First-principles data

Mg₂MnNi₃ in P6₃/mmc, no. 194 | HISS | net moment: 0.8 μB per atom
Fe2P2O7 in C2/m, (010) surface, 4.0 Å film | optPBE-vdW | net moment: 0.7 μB per atom
Fe₈Si in I4/mmm, no. 139, (101) facet, 9.3 Å film | DFT (PBEsol) | net moment: 2.0 μB per atom
CoAgRu in P2/m, no. 10 | DFT (PBEsol) | net moment: 0.7 μB per atom
NiCu₅ in P3̄m1, no. 164, (101̄0) facet, 4.3 Å film | r2SCAN meta-GGA | net moment: 0.1 μB per atom
TaMnRh₆ in P4/mmm, no. 123 | PBEsol+SOC | net moment: 0.4 μB per atom
CoSb₂O₆ in P3̄1m, no. 162, (101̄0) facet, 9.0 Å film | DFT (PBEsol) (remark: not the ground state) | net moment: 0.3 μB per atom
Mn₃IrSi in P2₁3, no. 198, (001) facet, 12.5 Å film | DFT (PBEsol) (remark: doubtful) | net moment: 0.9 μB per atom
MnFe₃Co in Cm, no. 8, (010) facet, 3.9 Å film | DFT (PBEsol) | net moment: 2.4 μB per atom
MnPt3O8 in R-3m, sheet, 1 layer | r²SCAN+rVV10 (remark: not the ground state) | net moment: 0.2 μB per atom
Rb₂NaMnF₆ in I4/mmm, no. 139, (100) facet, 8.8 Å film | r2SCAN meta-GGA | net moment: 0.4 μB per atom
cubic double perovskite Sr₂CrReO₆ | LDA+U (remark: doubtful) | net moment: 0.1 μB per atom [experimental value: Sr2CrReO6 (Fm-3m): saturation moment per atom = 0.129 μB (film, magnetometry)]
V₃PO₇ in R3m, no. 160, (112̄0) facet, 12.0 Å film | r²SCAN+D3(BJ)-ATM | net moment: 0.5 μB per atom
NdPtIn in P6̄2m, no. 189 | HSEsol | net moment: 1.1 μB per atom
YFe₄As₂ in P4₂/mnm, no. 136, (100) facet, 10.7 Å film | DFT (PBEsol) | net moment: 0.7 μB per atom
Y₂FeC₂ in C2/m, no. 12, (001) facet, 11.3 Å film | DFT (PBEsol) | net moment: 0.2 μB per atom
MnZnF₄ in P2₁/c, no. 14, (010) facet, 9.6 Å film | SOGGA (remark: not the ground state) | net moment: 0.8 μB per atom
Co3Ni2 in R-3m, (10-11) surface, 8.5 Å film | GAM | net moment: 1.3 μB per atom
HoAu₂ in I4/mmm, no. 139 | WC | net moment: 1.2 μB per atom
Cu₂MoCl₆ in R3̄, no. 148, 2D sheet, 1 layer | PBEsol+SOC | net moment: 0.2 μB per atom
Co₃GaAl₂ in P4/mmm, no. 123, (110) facet, 4.0 Å film | DFT (PBEsol) (remark: doubtful) | net moment: 0.3 μB per atom
Au3Ag6In2, (001) film, about 10 Å thick (on the ordered crystal's own axes), with Co for the outermost Ag | HSE06 hybrid DFT | net moment: 0.3 μB per atom
Ru₅Co₂ in R3̄m, no. 166, (112̄0) facet, 4.0 Å film | r2SCAN meta-GGA | net moment: 0.6 μB per atom
USiSe in I4/mmm, (100) surface, 3.9 Å film | r2SCAN meta-GGA | net moment: 0.7 μB per atom
ScFe₄Si₂ in P4₂/mnm, no. 136 | HSE06 hybrid DFT | net moment: 1.4 μB per atom
FeCo₃Pd₂ in P3̄m1, no. 164, (112̄0) facet, 7.8 Å film | HSE06 hybrid DFT | net moment: 1.7 μB per atom
Co₂Pt₂Ni₇ in C2/m, no. 12 | DFT (PBEsol) | net moment: 0.8 μB per atom
Mn₂AlSi in I4/mmm, no. 139, (100) facet, 5.6 Å film | SOGGA | net moment: 1.4 μB per atom
ZrCoPt₂ in I4/mmm, no. 139, (100) facet, 7.8 Å film | r²SCAN+rVV10 | net moment: 0.4 μB per atom
CoCu₂ in I4/mmm, no. 139, (001) facet, 22.0 Å film | DFT (PBEsol) | net moment: 0.5 μB per atom
Cs₂LiDyBr₆ in P4/mmm, no. 123 | DFT (PBEsol) | net moment: 0.5 μB per atom
BaAg₂VS₄ in I222, no. 23, (010) facet, 3.5 Å film | DFT (PBEsol) | net moment: 0.1 μB per atom